According to GGA-PBEsol, Ba (I4/mmm) has a mean atomic volume of 58.2 Å3/atom. Measurements on Ba (Im-3m) find a volume of 62.50 Å³/atom (5 K, diffraction). According to GGA-PBEsol, ordered Ta₀.₅Nb₀.₅Mo (P2/m) (remark: without LO-TO splitting) has a maximum zone-center phonon frequency (no LO-TO splitting) of 242 1/cm. According to revPBE, MgZn2S3 (I-4m2) (on the lattice of CdZn2S3) has a directional harmonic mean hole mass ⟨1/mh*⟩⁻¹ of 0.489 m_e. At the GGA-PBEsol level, Cu3Al2RhO6 (C2/m) shows a transverse acoustic velocity vT in polycrystalline form of 3.431 km/s and a Debye temperature from elastic constants of 524.9 K.